Computed values

crystal	space group	case	lab value	theory	remark	result
BaSr3O4	Pm-3m	-1% (001) biaxial strain	-	DFT-HSE06	-	lowest optical phonon at the zone centre (negative if imaginary) 76.34 cm⁻¹
tin(IV) sulfide (SnS2)	R-3m	+1.6% (0001) biaxial strain	-	HSE06+D3(BJ)	-	volume 22.2 Å³/atom
CaRu3B2	P6/mmm	-	-	DFT-PBEsol	without LO-TO splitting	highest zone-center phonon frequency 623 cm-1
Lu3ScB8	P6/mmm	-1% (11-20) biaxial strain	-	DFT-r2SCAN	-	density of states within about 0.4 eV of the Fermi level 0.259 states/eV per atom; energy relative to the unstrained cell 3.334 meV/atom; mean in-plane stress, positive in tension -4.993 GPa
Ba2ScAsS6	Fm-3m	-	-	DFT-r2SCAN	-	density of states within about 0.4 eV of the Fermi level 0.544 states/eV per atom
MgSiAsP	I212121	-	-	DD-r²SCANH	-	computed smallest direct gap 2.119 eV
TlInS	P3m1	-	-	DFT-PBEsol	-	volume 26.2 Å³/atom
LiCaP	P-62m	-	-	DFT-HSE06	-	mean electron effective mass 0.37 m_e
zinc tin phosphide (ZnSnP2)	P-4m2	pressure: 2 GPa	ZnSnP2 (I-42d) at ambient pressure: thermal conductivity 4.2 W/(m K) (polycrystal, 300 K, flash thermal diffusivity)	DFT-r2SCAN	-	mean lattice thermal conductivity at 300 K 55.22 W/(m K); lattice thermal conductivity across the c axis at 300 K 57.35 W/(m K); lattice thermal conductivity along the c axis at 300 K 50.97 W/(m K); mean lattice thermal conductivity at 300 K with a single isotope of each element 66.65 W/(m K)
La6Pb3O2	I4/mmm	-	-	DFT-r2SCAN	-	lattice constant a 4.938 Å; lattice constant c 26.81 Å; density 7.554 g/cm³; mean distance to the nearest neighbour 2.733 Å
Zr4Sn2CN	P-3m1	-	-	OFR2	-	density of states within about 0.2 eV of the Fermi level 0.383 states/eV per atom
Mo3WSe12	P-1	-	-	DFT-r2SCAN	-	computed band gap 0.00 eV
Ba3Hf2S7	I4/mmm	-	-	DFT-r2SCAN	-	mean electron effective mass 0.28 m_e
chromium monoboride (CrB)	Cmcm	-	-	HSE12s	-	lowest optical phonon at the zone centre (negative if imaginary) 267.5 cm⁻¹
cubic caesium tantalate	-	-	-	PBEsol0	-	computed smallest direct gap 3.695 eV
Pb3Sn2S3Se2	R3m	-	-	DFT-HSE06	-	computed band gap 0.34 eV
Ba4PbTeSe4	I4/m	with the lattice vectors of Sr4PbTeSe4	-	optB86b-vdW	-	computed smallest direct gap 1.974 eV
CaMnSiCO6	R3	-	-	HLE17	doubtful	mean electron effective mass 0.85 m_e
HRhS2	Pmn21	-1% (010) biaxial strain	-	rVV10	-	energy relative to the unstrained cell 1.673 meV/atom; mean in-plane stress, positive in tension -1.661 GPa
wurtzite zinc(II) selenide	P63mc	-3% (10-10) biaxial strain	unstrained ZnSe (P63mc): volume 22.39 Å³/atom (diffraction)	PET-OMAD-S (machine-learned potential)	-	volume 21.6 Å³/atom
PdCuGa2	Fm-3m	-	-	DFT-r2SCAN	without LO-TO splitting	highest zone-center phonon frequency 161 cm-1
Sr2SnPbSi	Pm	-2.4% biaxial strain in the (010) plane	-	DFT-HSE06	-	computed band gap 0.00 eV
Ti3Pt2Ga	P4/mmm	-	-	PET-OMat-S (machine-learned potential)	-	shear modulus (Hill average) 76.39 GPa; Young's modulus (Hill average) 197.1 GPa; elastic constant C11 253.8 GPa; elastic constant C12 97.42 GPa; elastic constant C13 118.4 GPa; elastic constant C33 233.6 GPa
SrCuAgGeS3Se	P1	-	-	AM05	doubtful: it includes the strain energy of another functional's geometry	formation energy -0.68 eV/atom
Sc4GeSe2Te	P2/m	-	-	MACE-MPA-0 (machine-learned potential)	-	volume 22.0 Å³/atom
V5Pd	P4/mmm	-	-	DFT-PBEsol	-	density 7.558 g/cm³; mean distance to the nearest neighbour 2.541 Å; lattice constant a 2.975 Å; lattice constant c 8.964 Å; mean distance from the V site to its 12 nearest neighbours 2.691 Å
BaC2N2S2	C2/c	-	-	DFT-PBEsol	-	highest zone-centre vibration of the computed cell 2051 cm⁻¹
Mg2ScAg	P4mm	-	-	DFT-r2SCAN	-	volume 20.8 Å³/atom
Al2BAs3	P3m1	-	-	DFT-r2SCAN	-	volume 19.9 Å³/atom
Ag5Zn	Pmmm	-	-	DFT-HSE06	-	lowest optical phonon at the zone centre (negative if imaginary) 37.31 cm⁻¹
HfTiSe2Te2	P2/m	-	-	DFT (LDA)	-	density of states within about 0.2 eV of the Fermi level 0.325 states/eV per atom
Lu2TaNbO8	P2	-	-	DFT-r2SCAN	-	volume 11.8 Å³/atom